Within r²SCAN+SOC, TiZn3Zr2 (101) in P4/mmm, tetragonal (6.1 Å thick film) is found to have a surface formation energy of 2.09 J m⁻².
A Ge atom occupying a Ga lattice site (site 4 of 7) in AlGa7S3Se5 in P3m1, trigonal (1 in every 21 substituted) was studied in rVV10, where its ΔE_sub equals 1.54 eV.
C2NbTa (001) in I41/amd, tetragonal (11.1 Å thick film) was studied in HSE06 (remark: doubtful: it includes the strain energy of another functional's geometry), where its surface formation energy equals 1.69 J m⁻².
A sheet of HfTiSe2Te2 in Cm (2 layers) was studied in r²SCAN+D3(BJ), where its WF equals 5.09 eV.
Within r²SCAN, a N atom occupying a S lattice site in SSc2 in P63mc, hexagonal (1 in every 8 substituted) is found to have a ΔE_sub of 0.33 eV.
A neutral Ar interstitial in Ba2Mg4SbSn3 in P-4m2, tetragonal (30-atom supercell, elemental reference states) was studied in PET-OMAD-S (machine-learned potential), where its defect formation enthalpy ΔH_f equals 2.79 eV.
Within GW (G0W0 from PBEsol), a neutral S vacancy (site 1 of 2) in Cd6S4SeTe in R3, rhombohedral (24-site supercell) is found to have a computed width of the largest electronic gap close to E_F of 1.837 eV and a computed HOMO-LUMO energy gap ΔE_HL of 1.837 eV.
Within GGA-PBEsol, AuCa4Zn in P4/mmm, tetragonal is found to have a density of states N(E) averaged over approximately E_F ± 0.2 eV of 0.814 states/eV per atom, an arithmetic mean of the Voigt and Reuss shear moduli of 15.71 GPa, a Young's modulus E in the Hill approximation of 40.01 GPa, an elastic constant C11 of 53.65 GPa, an elastic constant C12 of 21.97 GPa and an elastic constant C13 of 18.09 GPa.
AlZn3 (110) in P4/mmm, tetragonal (7.8 Å thick film) was studied in r²SCAN, where its density of states N(E) averaged over approximately E_F ± 0.2 eV equals 0.379 states/eV per atom.
Within r²SCAN, Ru4CuAl5 in P4/mmm is found to have a heat of formation of -0.67 eV per atom.
Within HSE06, AuBaGa2 (001) in Cmcm, orthorhombic (14.4 Å thick film) is found to have a density of states N(E) averaged over approximately E_F ± 0.2 eV of 0.437 states/eV per atom.
A Cr atom occupying a Ge lattice site in orthorhombic copper germanate (1 in every 6 substituted) was studied in HSE12s (remark: not the ground state), where its computed width of the largest electronic gap close to E_F equals 3.468 eV, its computed HOMO-LUMO energy gap ΔE_HL equals 3.468 eV, its total spin magnetic moment of the cell equals 8 Bohr magnetons and its maximum atom-resolved spin moment equals 1.725 Bohr magnetons. When undoped CuGeO3 (orthorhombic chain germanate, Pmma) is measured, the band gap is 3.5 eV (optical absorption).